Ag<sub>2</sub>Hg<sub>2</sub>Sc<sub>2</sub>TeS<sub>5</sub> in No. 1
functional: GGA-PBEsol
isotropic shear modulus μ (Hill approximation): 9.50 GPa
VRH Young's modulus: 26.95 GPa
VRH Poisson's ratio: 0.419
polycrystalline longitudinal sound velocity: 3.530 km s⁻¹
transverse sound velocity v<sub>t</sub> of the polycrystalline aggregate: 1.318 km s⁻¹

Ti3Cu4Si2 in P-62m
functional: MACE-MPA-0 (machine-learned potential)
isotropic shear modulus μ (Hill approximation): 62.79 GPa
VRH Young's modulus: 163.9 GPa
elastic modulus C<sub>11</sub>: 219.5 GPa
elastic modulus C<sub>12</sub>: 90.70 GPa
elastic modulus C<sub>13</sub>: 118.7 GPa
elastic modulus C<sub>33</sub>: 170.4 GPa

LuScSe<sub>2</sub>O<sub>6</sub>F<sub>2</sub> in No. 6
functional: SevenNet-l3i5 (machine-learned potential)
remark: doubtful: the cell is unstable against strain in DFT
isotropic shear modulus μ (Hill approximation): 27.51 GPa
VRH Young's modulus: 73.23 GPa
VRH Poisson's ratio: 0.331
polycrystalline longitudinal sound velocity: 4.882 km s⁻¹
transverse sound velocity v<sub>t</sub> of the polycrystalline aggregate: 2.453 km s⁻¹
Θ<sub>D</sub> (elastic): 328.5 K

CaAlLaAg in No. 99
functional: GGA-PBEsol
isotropic shear modulus μ (Hill approximation): 21.41 GPa
VRH Young's modulus: 55.79 GPa
elastic modulus C<sub>11</sub>: 63.51 GPa
elastic modulus C<sub>12</sub>: 33.98 GPa
elastic modulus C<sub>13</sub>: 42.72 GPa
elastic modulus C<sub>33</sub>: 59.27 GPa

Cd<sub>2</sub>Hg<sub>3</sub>S<sub>3</sub>Se<sub>2</sub> in No. 44
functional: Stillinger-Weber (force field)
isotropic shear modulus μ (Hill approximation): 27.30 GPa
VRH Young's modulus: 71.12 GPa
VRH Poisson's ratio: 0.303
polycrystalline longitudinal sound velocity: 3.749 km s⁻¹
transverse sound velocity v<sub>t</sub> of the polycrystalline aggregate: 1.994 km s⁻¹
Θ<sub>D</sub> (elastic): 223.5 K

Co<sub>2</sub>NiPt<sub>2</sub>Cu in No. 139
functional: PET-OMat-S (machine-learned potential)
isotropic shear modulus μ (Hill approximation): 85.24 GPa
VRH Young's modulus: 220.2 GPa
max. Γ phonon freq. (computed cell): 248.2 1/cm
ΔH<sub>mix</sub> relative to Co<sub>2</sub>Pt<sub>3</sub>Cu (P4/mmm) and Co<sub>2</sub>Ni<sub>3</sub>Cu (P4/mmm): -8.088 meV/atom
VRH Poisson's ratio: 0.291
polycrystalline longitudinal sound velocity: 4.603 km s⁻¹

Ni3In2Sn in R32
functional: SevenNet-l3i5 (machine-learned potential)
isotropic shear modulus μ (Hill approximation): 22.98 GPa
VRH Young's modulus: 64.31 GPa
max. Γ phonon freq. (computed cell): 228.5 1/cm
ΔH<sub>mix</sub> relative to NiSn (P63/mmc) and NiIn (P63/mmc): -5.502 meV/atom
VRH Poisson's ratio: 0.399
polycrystalline longitudinal sound velocity: 4.080 km s⁻¹

KCu<sub>2</sub>SbSe<sub>4</sub> in No. 121
functional: HSE
isotropic shear modulus μ (Hill approximation): 8.09 GPa
VRH Young's modulus: 22.59 GPa
elastic modulus C<sub>11</sub>: 55.43 GPa
elastic modulus C<sub>12</sub>: 45.52 GPa
elastic modulus C<sub>13</sub>: 31.88 GPa
elastic modulus C<sub>33</sub>: 32.35 GPa

TiNbCN in P4/mmm
functional: PET-OMAD-S (machine-learned potential)
isotropic shear modulus μ (Hill approximation): 158.6 GPa
VRH Young's modulus: 400.1 GPa
elastic modulus C<sub>11</sub>: 486.2 GPa
elastic modulus C<sub>12</sub>: 213.9 GPa
elastic modulus C<sub>13</sub>: 132.0 GPa
elastic modulus C<sub>33</sub>: 586.7 GPa
lab value: TiNbCN (alloy, Fm-3m): Young's modulus 460 GPa (sound velocity)

YAlH<sub>6</sub> in No. 166
functional: PET-MAD-S 1.6 (machine-learned potential)
isotropic shear modulus μ (Hill approximation): 32.17 GPa
VRH Young's modulus: 81.91 GPa
elastic modulus C<sub>11</sub>: 147.0 GPa
elastic modulus C<sub>12</sub>: 21.16 GPa
elastic modulus C<sub>13</sub>: 18.66 GPa
elastic modulus C<sub>33</sub>: 131.4 GPa

Mg<sub>3</sub>BeN<sub>2</sub>O in No. 123
functional: GGA-PBEsol
isotropic shear modulus μ (Hill approximation): 71.78 GPa
VRH Young's modulus: 182.1 GPa
elastic modulus C<sub>11</sub>: 284.8 GPa
elastic modulus C<sub>12</sub>: 26.70 GPa
elastic modulus C<sub>13</sub>: 60.21 GPa

ordered In<sub>0.2</sub>Al<sub>0.8</sub>P in No. 44
functional: MACE-MPA-0 (machine-learned potential)
isotropic shear modulus μ (Hill approximation): 41.98 GPa
VRH Young's modulus: 109.2 GPa
VRH Poisson's ratio: 0.301
empirically predicted hardness H<sub>V</sub>: 6.340 GPa
polycrystalline longitudinal sound velocity: 7.155 km s⁻¹
transverse sound velocity v<sub>t</sub> of the polycrystalline aggregate: 3.819 km s⁻¹

Cs<sub>2</sub>ZnCl<sub>4</sub> in No. 139
functional: PET-OMat-S (machine-learned potential)
isotropic shear modulus μ (Hill approximation): 6.59 GPa
VRH Young's modulus: 17.10 GPa
elastic modulus C<sub>11</sub>: 23.84 GPa
elastic modulus C<sub>12</sub>: 6.39 GPa
elastic modulus C<sub>13</sub>: 9.93 GPa
elastic modulus C<sub>33</sub>: 28.05 GPa

YPt2Al in R-3m
functional: PET-MAD-S 1.6 (machine-learned potential)
isotropic shear modulus μ (Hill approximation): 46.98 GPa
VRH Young's modulus: 124.1 GPa
elastic modulus C<sub>11</sub>: 219.7 GPa
elastic modulus C<sub>12</sub>: 104.0 GPa
elastic modulus C<sub>13</sub>: 75.70 GPa
elastic modulus C<sub>33</sub>: 135.3 GPa

Zn4RhCu in I4/mmm
functional: GGA-PBEsol
isotropic shear modulus μ (Hill approximation): 49.26 GPa
VRH Young's modulus: 128.7 GPa
VRH Poisson's ratio: 0.307

Mg<sub>3</sub>Rh<sub>2</sub>Ni in No. 65
functional: PET-OMat-S (machine-learned potential)
isotropic shear modulus μ (Hill approximation): 54.96 GPa
VRH Young's modulus: 140.6 GPa
VRH Poisson's ratio: 0.279
polycrystalline longitudinal sound velocity: 5.333 km s⁻¹
transverse sound velocity v<sub>t</sub> of the polycrystalline aggregate: 2.954 km s⁻¹
Θ<sub>D</sub> (elastic): 398.8 K

Rb2Ag2TiSe4 in C222
functional: PET-MAD-S 1.6+D3(BJ) (machine-learned potential)
isotropic shear modulus μ (Hill approximation): 14.07 GPa
VRH Young's modulus: 36.05 GPa
VRH Poisson's ratio: 0.281
polycrystalline longitudinal sound velocity: 3.060 km s⁻¹
transverse sound velocity v<sub>t</sub> of the polycrystalline aggregate: 1.689 km s⁻¹
Θ<sub>D</sub> (elastic): 184.4 K

Zn<sub>3</sub>HgS<sub>3</sub>Se in No. 38
functional: Stillinger-Weber (force field)
isotropic shear modulus μ (Hill approximation): 31.35 GPa
VRH Young's modulus: 83.81 GPa
max. Γ phonon freq. (computed cell): 444.6 1/cm
VRH Poisson's ratio: 0.337
polycrystalline longitudinal sound velocity: 4.846 km s⁻¹
transverse sound velocity v<sub>t</sub> of the polycrystalline aggregate: 2.404 km s⁻¹

Mg2Al3InSe8 in R-3m
functional: PET-OMAD-S (machine-learned potential)
isotropic shear modulus μ (Hill approximation): 25.06 GPa
VRH Young's modulus: 66.29 GPa
max. Γ phonon freq. (computed cell): 351.4 1/cm
ΔH<sub>mix</sub> relative to MgAl<sub>2</sub>Se<sub>4</sub> (Fd-3m) and MgIn<sub>2</sub>Se<sub>4</sub> (Fd-3m): 6.637 meV/atom
VRH Poisson's ratio: 0.323
polycrystalline longitudinal sound velocity: 4.598 km s⁻¹

HfVPd2Si4 in P4/mmm
functional: PET-MAD-S 1.6 (machine-learned potential)
isotropic shear modulus μ (Hill approximation): 50.00 GPa
VRH Young's modulus: 136.1 GPa
elastic modulus C<sub>11</sub>: 214.3 GPa
elastic modulus C<sub>12</sub>: 139.2 GPa
elastic modulus C<sub>13</sub>: 138.8 GPa
elastic modulus C<sub>33</sub>: 202.2 GPa

Ca2VO3 in Immm
functional: GGA-PBEsol
isotropic shear modulus μ (Hill approximation): 88.17 GPa
VRH Young's modulus: 217.8 GPa
maximum local spin moment: 2.103 μ_B
VRH Poisson's ratio: 0.235
polycrystalline longitudinal sound velocity: 7.801 km s⁻¹
transverse sound velocity v<sub>t</sub> of the polycrystalline aggregate: 4.589 km s⁻¹

MgCdZn<sub>4</sub>S<sub>6</sub> in No. 156
functional: PET-OMAD-S (machine-learned potential)
isotropic shear modulus μ (Hill approximation): 25.93 GPa
VRH Young's modulus: 69.09 GPa
elastic modulus C<sub>11</sub>: 104.0 GPa
elastic modulus C<sub>12</sub>: 52.93 GPa
elastic modulus C<sub>13</sub>: 43.51 GPa
elastic modulus C<sub>33</sub>: 130.3 GPa

Fe5S4 in I4/m
functional: PET-OMat-S (machine-learned potential)
remark: doubtful: it relaxed to a cell whose proportions differ from the given one's by over 8%
isotropic shear modulus μ (Hill approximation): 43.86 GPa
VRH Young's modulus: 61.91 GPa
elastic modulus C<sub>11</sub>: 75.00 GPa
elastic modulus C<sub>12</sub>: 31.60 GPa
elastic modulus C<sub>13</sub>: -28.38 GPa
elastic modulus C<sub>33</sub>: 44.06 GPa

ZrTa<sub>2</sub>C in No. 65
functional: HSE
remark: doubtful: the cell is unstable against strain in DFT
isotropic shear modulus μ (Hill approximation): 58.97 GPa
VRH Young's modulus: 160.2 GPa
VRH Poisson's ratio: 0.359
polycrystalline longitudinal sound velocity: 4.738 km s⁻¹
transverse sound velocity v<sub>t</sub> of the polycrystalline aggregate: 2.224 km s⁻¹
Θ<sub>D</sub> (elastic): 294.6 K

ZnHgC4N4Se3S in P1
functional: GGA-PBEsol
isotropic shear modulus μ (Hill approximation): 3.39 GPa
VRH Young's modulus: 8.74 GPa
VRH Poisson's ratio: 0.288
polycrystalline longitudinal sound velocity: 1.811 km s⁻¹
transverse sound velocity v<sub>t</sub> of the polycrystalline aggregate: 0.988 km s⁻¹

NaSrIrH6 in F-43m
functional: GGA-PBEsol
isotropic shear modulus μ (Hill approximation): 25.06 GPa
VRH Young's modulus: 62.55 GPa
elastic modulus C<sub>11</sub>: 75.42 GPa
elastic modulus C<sub>12</sub>: 24.29 GPa
elastic modulus C<sub>44</sub>: 24.73 GPa

YZnPS in No. 166
functional: PET-OMAD-S+D3(BJ) (machine-learned potential)
isotropic shear modulus μ (Hill approximation): 30.14 GPa
VRH Young's modulus: 77.18 GPa
elastic modulus C<sub>11</sub>: 132.7 GPa
elastic modulus C<sub>12</sub>: 50.95 GPa
elastic modulus C<sub>13</sub>: 35.18 GPa
elastic modulus C<sub>33</sub>: 62.70 GPa

LaBiAl<sub>2</sub>O<sub>6</sub> in No. 44
functional: GGA-PBEsol
isotropic shear modulus μ (Hill approximation): 108.5 GPa
VRH Young's modulus: 271.7 GPa
VRH Poisson's ratio: 0.252
polycrystalline longitudinal sound velocity: 6.540 km s⁻¹
transverse sound velocity v<sub>t</sub> of the polycrystalline aggregate: 3.766 km s⁻¹
Θ<sub>D</sub> (elastic): 563.2 K

Na<sub>2</sub>Li<sub>2</sub>ZrO<sub>4</sub> in No. 12
functional: MACE-MPA-0 (machine-learned potential)
isotropic shear modulus μ (Hill approximation): 36.32 GPa
VRH Young's modulus: 90.94 GPa
VRH Poisson's ratio: 0.252
polycrystalline longitudinal sound velocity: 5.902 km s⁻¹
transverse sound velocity v<sub>t</sub> of the polycrystalline aggregate: 3.398 km s⁻¹
Θ<sub>D</sub> (elastic): 482.6 K

Ca<sub>2</sub>MgAl<sub>2</sub>Se<sub>6</sub> in No. 1
functional: GGA-PBEsol
isotropic shear modulus μ (Hill approximation): 10.29 GPa
VRH Young's modulus: 27.23 GPa
max. Γ phonon freq. (computed cell): 391.0 1/cm
VRH Poisson's ratio: 0.324
polycrystalline longitudinal sound velocity: 3.470 km s⁻¹
transverse sound velocity v<sub>t</sub> of the polycrystalline aggregate: 1.772 km s⁻¹

KAlS<sub>2</sub> in No. 5
functional: PET-MAD-S 1.6 (machine-learned potential)
isotropic shear modulus μ (Hill approximation): 7.92 GPa
VRH Young's modulus: 20.70 GPa
VRH Poisson's ratio: 0.307
polycrystalline longitudinal sound velocity: 3.992 km s⁻¹
transverse sound velocity v<sub>t</sub> of the polycrystalline aggregate: 2.108 km s⁻¹
Θ<sub>D</sub> (elastic): 225.0 K

Zn<sub>2</sub>SiGeSb<sub>4</sub> in No. 82
functional: PET-MAD-S 1.6 (machine-learned potential)
isotropic shear modulus μ (Hill approximation): 28.59 GPa
VRH Young's modulus: 72.56 GPa
max. Γ phonon freq. (computed cell): 327.7 1/cm
ΔH<sub>mix</sub> relative to ZnGeSb<sub>2</sub> (I-42d) and ZnSiSb<sub>2</sub> (I-42d): -0.598 meV/atom
VRH Poisson's ratio: 0.269
polycrystalline longitudinal sound velocity: 4.118 km s⁻¹